- ScAl2B4 (space group Immm): linear response in r2SCAN e-ph coupling parameter λ from the r²SCAN meta-GGA 0.18
- ThBiPo (space group P4/nmm): linear response in r2SCAN e-ph coupling parameter λ from the r²SCAN meta-GGA 0.32
- Th2RhAu (space group P2_1/m): linear response in r2SCAN e-ph coupling parameter λ from the r²SCAN meta-GGA 0.48
- InTe (space group Fm-3m): linear response in r2SCAN e-ph coupling parameter λ from the r²SCAN meta-GGA 0.79 [lab value: electron–phonon coupling constant 0.78 (polycrystal, by McMillan's formula, McMillan equation from Tc and calorimetric Debye temperature)]
- Sc2MoB6 (space group P6/mmm): linear response in r2SCAN e-ph coupling parameter λ from the r²SCAN meta-GGA 0.23
- Ba4NiPtAu2 (space group Pmm2): linear response in r2SCAN e-ph coupling parameter λ from the r²SCAN meta-GGA 0.36
- Sc3PbC (space group Pm-3m): linear response in r2SCAN e-ph coupling parameter λ from the r²SCAN meta-GGA 0.19
- Zr4Ni4Sn3Sb (space group P-43m): linear response in r2SCAN e-ph coupling parameter λ from the r²SCAN meta-GGA 0.14